r2SCAN meta-GGA run on CdFeF₅ (space group C2/c, No. 15) finished: heat of formation = -2.53 eV per atom
r2SCAN meta-GGA run on Rb₅In₄I₉ (space group P3̄m1, No. 164) finished: heat of formation = -1.17 eV per atom
r²SCANh run on Cd₂AlPN₄ (space group P4̄2m, No. 111) finished: heat of formation = -0.47 eV per atom
r2SCAN meta-GGA run on Tm₂NiGe₆ (space group Amm2, No. 38) finished: heat of formation = -0.52 eV per atom
r²SCAN+rVV10 run on Ba₄NI₅ (space group I222, No. 23) finished: heat of formation = -1.79 eV per atom
DFT (PBE) run on HoAu3 (space group I4/mmm) finished: heat of formation = -0.69 eV per atom
r²SCAN+rVV10 run on FeOCl·H₂O (space group Aem2, No. 39) finished: heat of formation = -1.20 eV per atom
r²SCAN+rVV10 run on Ag₂FeI₄ (space group I4̄2m, No. 121) finished: heat of formation = -0.26 eV per atom
r2SCAN meta-GGA run on NpGa₂ (space group P6/mmm, No. 191) finished: heat of formation = -0.56 eV per atom
r2SCAN meta-GGA run on Cs₃TaTe₄ (space group I4̄3m, No. 217) finished: heat of formation = -1.01 eV per atom
r²SCAN+U run on NaV₂Br₆ (space group Fdd2, No. 43) finished: heat of formation = -1.25 eV per atom
r2SCAN meta-GGA run on Ni₄SnAs₃ (space group Imm2, No. 44) finished: heat of formation = -0.28 eV per atom
DFT (PBE) run on ScPt3 (space group P63/mmc) finished: heat of formation = -1.01 eV per atom; vs observed: ScPt3 (Pm-3m): formation enthalpy -380 kJ/mol
DFT (PBE) run on Heusler TmNi₂Sn finished: heat of formation = -0.50 eV per atom
r2SCAN meta-GGA run on LiNbO₃ (space group Cmme, No. 67) finished: heat of formation = -2.63 eV per atom; vs observed: LiNbO3 (rhombohedral, R3c): formation enthalpy -1342 kJ/mol (powder, 298 K, oxide melt solution calorimetry with thermochemical cycle)
r²SCAN0 run on LiBeCl₃ (space group C222₁, No. 20) finished: heat of formation = -1.85 eV per atom
r2SCAN meta-GGA run on TiCrB (space group P6̄2m, No. 189) finished: heat of formation = -0.44 eV per atom
r2SCAN meta-GGA run on Li₅Ir₂P (space group P4/mmm, No. 123), no spin finished: heat of formation = -0.28 eV per atom
rev-vdW-DF2 run on LiGeCl₃ (space group R3c, No. 161) finished: heat of formation = -1.36 eV per atom
r2SCAN meta-GGA run on Ba₂Cu₂ThS₅ (space group C2/m, No. 12) finished: heat of formation = -1.82 eV per atom
r2SCAN meta-GGA run on Fe2WSi (space group Fm-3m) finished: heat of formation = -0.02 eV per atom
r²SCAN+rVV10 run on In4SnTeSe4 (space group R3m) finished: heat of formation = -0.56 eV per atom
r2SCAN meta-GGA run on BeGa₂O₄ (space group Fd3̄m, No. 227) finished: heat of formation = -2.24 eV per atom
DFT (PBE) run on NdRuSi3 (space group I4mm) finished: heat of formation = -0.68 eV per atom
r2SCAN meta-GGA run on Tl₄SnTeS₂ (space group I4/mcm, No. 140), no spin finished: heat of formation = -0.36 eV per atom
r2SCAN meta-GGA run on NaTaO₃ (space group R3̄, No. 148) finished: heat of formation = -2.87 eV per atom; vs observed: NaTaO3 (orthorhombic perovskite, Pnma): formation enthalpy -1378 kJ/mol, or -2.856 eV/atom (powder, 298 K, oxide melt solution calorimetry with thermochemical cycle)
r2SCAN meta-GGA run on La₃Pd₃SbP₂ (space group Cmcm, No. 63) finished: heat of formation = -1.36 eV per atom
DFT (PBE) run on Cu₃Ta₄S₈ (space group R3m, No. 160) finished: heat of formation = -0.88 eV per atom
DFT (PBE) run on Fe₃GaAs (space group P6̄m2, No. 187) finished: heat of formation = -0.10 eV per atom
r²SCANh run on ordered MgSnSb₀.₅P₁.₅ (space group C2, No. 5) finished: heat of formation = -0.35 eV per atom
r2SCAN meta-GGA run on LiCo₂RhO₆ (space group R3, No. 146) finished: heat of formation = -1.25 eV per atom
r2SCAN meta-GGA run on Pb₂WO₅ (space group Cc, No. 9) finished: heat of formation = -1.86 eV per atom